Simulation summary

- cassiterite (SnO2): DFT (LDA) elastic constant C33 403.6 GPa, elastic constant C44 84.12 GPa, Poisson's ratio (Hill average) 0.332, longitudinal speed of sound in a polycrystal 6.500 km/s, transverse speed of sound in a polycrystal 3.262 km/s, elastic Debye temperature 473.4 K [observed: C33 449.6 GPa (cassiterite (rutile structure), 298 K), C44 103.1 GPa (cassiterite (rutile structure), 298 K), Poisson's ratio 0.29 (single crystal, Voigt-Reuss-Hill average of ultrasonic elastic constants), longitudinal speed of sound 6.95 km/s (cassiterite, mean value for mineral), transverse speed of sound 3.818 km/s (rutile, 298 K, Hill average from single-crystal constants, ultrasonic pulse), Debye temperature 563 K (rutile)]